Calculated properties

crystal & space group & system & theory & remark & highest optical phonon frequency at Γ [cm⁻¹] & measured \\
\hline
hexagonal diamond Si & - & -0.5% uniaxial strain along [0001] & DFT-LDA & without LO-TO splitting & 511 & unstrained Si (4-layer polytype, P63/mmc): highest zone-centre phonon 516 cm⁻¹ (powder, Raman at room temperature) \\
A15 Ti$_{3}$Pt & - & -2% biaxial strain in the (111) plane & PET-OMAD-S (machine-learned potential) & without LO-TO splitting & 318 & - \\
Cd3 S4 Se1 Zn2 & R3m & -0.5% uniaxial strain along [11-20] & Stillinger-Weber (force field) & without LO-TO splitting & 444 & - \\
ZrCu5Sb & P4/mmm & - & HSE06 hybrid DFT & without LO-TO splitting & 211 & - \\
Br4 I2 K2 Te1 & I4/m & - & PET-OMat-S (machine-learned potential) & without LO-TO splitting & 173 & - \\
Cd2 Mg1 S2 Te1 & P3m1 & at 6 GPa & PET-OMAD-S (machine-learned potential) & without LO-TO splitting & 354 & - \\
Y3InC & Pm-3m & - & PET-OMAD-S (machine-learned potential) & without LO-TO splitting & 320 & - \\
LaSc3S4 & Pm-3m & - & DFT (PBEsol) & without LO-TO splitting & 386 & - \\
η-AuSn$_{4}$ & Ccce & +1.6% biaxial strain in the (001) plane & DFT (PBEsol) & without LO-TO splitting & 134 & - \\
As2 Na2 Th1 & P$\bar{3}$m1 & +2.4% biaxial strain in the (11-20) plane, other dimensions held & PET-OMat-S (machine-learned potential) & without LO-TO splitting & 179 & - \\
Ba1 Hf1 O8 P2 & C2/m & +1.5% uniaxial strain along [001] & r2SCAN meta-GGA & without LO-TO splitting & 1193 & - \\
Cu2 Ru1 & P$\bar{3}$m1 & - & HISS & without LO-TO splitting & 224 & - \\